First-principles data

GGA-PBEsol gives GaAl2As3 in P3m1 (+1.2% biaxial strain in the (0001) plane) a cell volume per atom of 23.4 A^3/atom.
TPSS gives C15 HfV2 in Fd-3m a formation energy per atom of 0.04 eV/atom.
GGA-PBE predicts that Pb2SeTe in P3m1 has a wavenumber of the lowest-lying optical phonon at the Brillouin zone centre (negative if imaginary) of 29.39 cm-1.
In the lab, SnO2 (P42/mnm) shows a band gap of 3.7 eV (n-type). HSE06@PBE gives rutile SnO2 (+2% biaxial strain in the (001) plane) a calculated lowest direct band-gap energy E_dir of 2.791 eV.
GGA-PBEsol predicts that PtPb3Se3Te in P4/mmm has an average DOS within approximately ±0.2 eV of the Fermi level of 0.336 states/eV per atom.
In the lab, MoSSe (Janus 2H-type monolayer, P3m1) shows a highest zone-centre phonon of 441 cm⁻¹ (monolayer, 298 K, Raman). DFT-LDA gives MoSSe in P-6m2 (at 2 GPa) (remark: without LO-TO splitting) a highest phonon wavenumber at q = 0 (without LO–TO splitting) of 468 cm-1.
GGA-PBEsol predicts that HgCd3S2Se2 in P3m1 has a formation energy per atom of -0.47 eV/atom.
PET-OMat-S (machine-learned potential) predicts that NiPdSi2 in P2_1 has a wavenumber of the lowest-lying optical phonon at the Brillouin zone centre (negative if imaginary) of 78.11 cm-1.
rVV10 predicts that Y2PF3 in Cmmm (remark: doubtful) has a directionally averaged hole effective mass (harmonic mean) of 2.315 m_0.
HSE06@PBE predicts that Mg2GeSiN4 in Pc (at 5 GPa) has a calculated Eg of 5.11 eV.
Measurements on NaBr (Fm-3m) find a highest zone-centre phonon of 135 cm⁻¹ (film, far-infrared transmission). GGA-PBE predicts that rock-salt NaBr in Fm-3m (at 6 GPa) (remark: without LO-TO splitting) has a highest phonon wavenumber at q = 0 (without LO–TO splitting) of 193 cm-1.
PBE+D3(BJ) gives NaCl-type CdS (started as rocksalt) an energy relative to zinc blende of 48.03 meV atom⁻¹.